DFT results

compound  symmetry  system  method  calculated direct band gap [eV]  experiment
K₂MgSnTe₄  I-42m, #121  (100) facet, 8.6 Å film  PBEsol+D3(BJ)  1.501  -
Pb₄S₃Se  Pmmn, #59  -  hybrid DFT (HSE06)  0.846  -
Rb₂PdP₂  Cmcm, #63  (100) facet, 6.5 Å film  HSEsol  1.151  -
Ag₂ClBr  Fmm2, #42  -  HSEsol  2.582  -
MgCd₂Se₂Te  P3m1, #156  (11-20) facet, 4.4 Å film  HSEsol  3.109  -
CsS3  P-1  (010) surface, 9.1 Å film  DFT (LDA)  1.847  -
MgZnS₂  I-42d, #122  (110) facet, 7.8 Å film  HISS  4.556  -
RbAgHgTe₂  C2/m, #12  (100) facet, 6.9 Å film  hybrid DFT (HSE06)  1.505  -
Rb2Cd2OSe2  C2/m  (010) surface, 6.4 Å film  DFT-PBEsol  1.525  -
In₅N₂PAs₂  Imm2, #44  (100) facet, 3.9 Å film  DFT (LDA)  1.593  -
KBH₄  P4₂/nmc, #137  (001) facet, 16.3 Å film  hybrid DFT (HSE06)  6.930  -
Pb₄SSeTe₂  Cm, #8  -  DFT (r2SCAN)  0.779  -
LiLuS₂  I4₁/amd, #141  (101) facet, 9.5 Å film  N12  2.832  -
SrGaAlSe₄  P4/nbm, #125  (101) facet, 12.0 Å film  hybrid DFT (HSE06)  2.878  -
Zn2NBr  Pna21  (100) surface, 6.2 Å film  hybrid DFT (HSE06)  3.338  bulk Zn2NBr (Pna21): band gap 3.28 eV
Pb2SeTe  R3m  (11-20) surface, 4.3 Å film  SOGGA  1.163  bulk PbSe0.5Te0.5 (alloy, Fm-3m): band gap 0.3 eV (300 K, optical gap)